Calculated properties

W3Mo5N8 in P-6m2, 5 GPa by DFT-PBEsol -> mean atomic volume 9.8 Å³/atom
InGa2Al2As5 in I-4m2 by r2SCAN+D3(BJ) -> conduction-band effective mass 0.09 m0
CoPtCu in P3m1, biaxially strained by +3% in the (0001) plane by DFT-PBEsol -> magnetic moment per atom 0.67 μB/atom
Ag6O2ClI in P4/mmm by MACE-MPA-0 (machine-learned potential) -> modulus of rigidity (Hill average) 9.26 GPa, Young's modulus (Voigt–Reuss–Hill average) 26.47 GPa, elastic constant C11 77.76 GPa, elastic constant C12 56.91 GPa, elastic constant C13 53.54 GPa, elastic constant C33 81.57 GPa
Fe3Ni5 in Pm by MACE-MPA-0 (machine-learned potential) -> bulk modulus B 180 GPa
NiCuAl2 in P4/mmm, +3% uniaxial strain along [001], other dimensions held by DFT-PBE -> DOS within ~0.2 eV of EF 0.237 states/eV per atom, Fermi-surface average of vF 9.095 10⁵ m/s, total energy per atom referenced to zero strain 4.664 meV/atom
alpha-cristobalite SiO2, +2% strain along the [110] axis, no transverse cell relaxation by PBE+D3 -> calculated minimum direct band gap 5.981 eV; vs observed: unstrained SiO2 (P42/mnm): optical gap 8.75 eV (single crystal, 290 K, optical absorption threshold)
AgAuAl in R3m by DFT-PBEsol -> DOS within ~0.2 eV of EF 0.273 states/eV per atom, Fermi-surface average of vF 9.838 10⁵ m/s
CSi3 in R3m by GFN1-xTB (tight binding) -> mean atomic volume 16.3 Å³/atom
K2CoTe2O6 in C2/m by DFT-r2SCAN -> magnetic moment per atom 0.00 μB/atom
WMoCo6 in P-6m2, biaxially strained by -0.5% in the (0001) plane by RPBE -> DOS within ~0.2 eV of EF 0.761 states/eV per atom, spin polarization P close to the Fermi level -3.71 %, largest single-site spin moment (m_max) 0.306 Bohr magnetons
SiAs2O7 in P63/m by PBE+D3 -> heat of formation -1.49 eV/atom
Al5C3N in P63/mmc by MS2 -> conduction-band effective mass 0.35 m0
Cs2TaNbO6 in Fm-3m by PBE0@PBE -> calculated minimum direct band gap 3.936 eV
LaGa2 in P6/mmm by revPBE -> DOS within ~0.2 eV of EF 0.528 states/eV per atom, Fermi-surface average of vF 4.860 10⁵ m/s
Nb2CN in Imma, [100] axis strained uniaxially by -0.5% by DFT-PBE -> mean atomic volume 11.0 Å³/atom
WReS4, free-standing 2D crystal by DFT-r2SCAN -> vacuum work function 4.45 eV
Al2Se2Te in R3m by DFT (LDA) -> DOS within ~0.2 eV of EF 0.209 states/eV per atom
ScBiO3 in R3c by GW (G₀W₀@PBE) -> calculated band gap 4.05 eV
CdZnS2 in P3m1, -3% biaxial strain in the (0001) plane by DFT (LDA) -> total energy per atom referenced to zero strain 15.34 meV/atom, average in-plane stress (tensile positive) -3.881 GPa
rhombohedral Bi2Se3 by GW (G₀W₀@PBEsol) -> calculated band gap 0.41 eV; vs observed: band gap 0.3 eV (rhombohedral, single crystal)
Hf2ZrNbO8 in Pmm2, [100] axis strained uniaxially by -1% by DFT-PBEsol -> total energy per atom referenced to zero strain 0.966 meV/atom, uniaxial normal stress (compression negative) -2.732 GPa
La2MoFeSn2 in P-4m2 by SevenNet-0 (machine-learned potential) -> mean atomic volume 25.5 Å³/atom
Sr2HfPbO6 in Fm-3m by DFT-r2SCAN -> calculated minimum direct band gap 3.254 eV
LiTaO3 in R-3c by HSE06@PBE -> calculated band gap 5.10 eV; vs observed: LiTaO3 (R3c): band gap 4.53 eV (powder, diffuse reflectance)
CoPd3 in P4/mmm, 8 GPa by DFT-PBEsol -> DOS within ~0.2 eV of EF 0.942 states/eV per atom, Fermi-surface average of vF 3.858 10⁵ m/s, spin polarization P close to the Fermi level -50.88 %, largest single-site spin moment (m_max) 1.982 Bohr magnetons; vs observed: CoPd3 (alloy, Fm-3m) at ambient pressure: ordered moment 2 μB (for Co, neutron diffuse scattering)
Zn4S2SeTe in Pmm2, biaxially strained by -3% in the (010) plane by DFT-PBEsol -> maximum distance from Se to its first-shell neighbors 2.427 angstrom, εzz (z normal to the (010) plane) 2.474 %
Al3PAs2 in P3m1 by GW (G₀W₀@PBE) -> calculated minimum direct band gap 2.660 eV
Zn2Sn2P3As in C2, +2% (010) biaxial strain, out-of-plane dimension fixed by GLLB-SC -> conduction-band effective mass 0.06 m0
GdRuSn4 in I4/mcm by PBE+U -> magnetic moment per atom 0.00 μB/atom
Cd4Zn2SeS5 in P3m1 by DFT-PBE -> calculated minimum direct band gap 0.750 eV
MnB2 in P6/mmm by DFT-r2SCAN (remark: not the ground state; doubtful) -> mean atomic volume 8.0 Å³/atom; vs observed: volume 7.93 Å³/atom (diffraction)